Calculated properties

Compound & Space group & Case & Method & Remark & Result & lab value \\
\hline
CdZn$_{2}$BeTe$_{4}$ & P$\bar{4}$2m & - & PBEsol & - & θ$_{D}$ from elastic constants 220.8 K & - \\
BP & P4$_{2}$/mnm & - & HSE06 & without LO-TO splitting & highest-frequency Γ mode without LO–TO splitting 888 1/cm & BP (zinc blende, F-43m): highest zone-centre phonon = 794 cm⁻¹ (300 K, Raman scattering) \\
breithauptite (NiSb) & - & - & LDA & without LO-TO splitting & highest-frequency Γ mode without LO–TO splitting 265 1/cm & - \\
AlKSbH & R3m & - & PBEsol & - & conduction-band effective mass 0.36 m_0 & - \\
Zn$_{3}$Se$_{2}$Te & C222 & - & LC-ωPBE & - & calculated band gap E$_{g}$ 6.50 eV & - \\
Y$_{2}$GeO$_{5}$ & Cmc2$_{1}$ & +2% biaxial strain in the (001) plane & r2SCAN & - & calculated lowest direct band-gap energy E$_{dir}$ 2.929 eV & - \\
CuBaSi$_{2}$ & R$\bar{3}$m & - & SCAN & doubtful & mean carrier speed at the Fermi energy 6.380 10⁵ m/s & - \\
Mg$_{3}$Hg$_{3}$S$_{5}$Te & P3m1 & - & MACE-MPA-0 (machine-learned potential) & - & cell volume per atom 26.5 Å^3/atom & - \\
TaRbSCl$_{4}$ & C2 & - & DD-r2SCANH & - & calculated band gap E$_{g}$ 4.79 eV & - \\
AlAuTi & Immm & - & r2SCAN & - & DOS within ~0.2 eV of E$_{F}$ 0.824 states/eV per atom; relative total energy (F$\bar{4}$3m phase taken as zero) 7.34 meV per atom & - \\
ordered Ta$_{0.5}$Nb$_{0.5}$W$_{2}$Mo & P$\bar{4}$m2 & - & LDA & - & DOS within ~0.2 eV of E$_{F}$ 0.423 states/eV per atom & - \\
NaBrF$_{2}$ & P6$_{3}$/mmc & at 12 GPa & G0W0+BSE & - & E$_{B}$ of the lowest-lying direct exciton 1.687 eV; refractive index at 589 nm including excitonic effects 1.617 & - \\